[HISS+SOC] HfV2H4 (space group I41/a): density of states within about 0.4 eV of the Fermi level = 0.201 states/eV per atom
[r2SCAN] C15 Pt2Eu: density of states within about 0.4 eV of the Fermi level = 2.349 states/eV per atom, spin polarisation near the Fermi level = 78.35 %, largest spin moment on one atom = 6.497 μB [experiment: ordered moment 7 μB (single crystal, for Eu, magnetization)]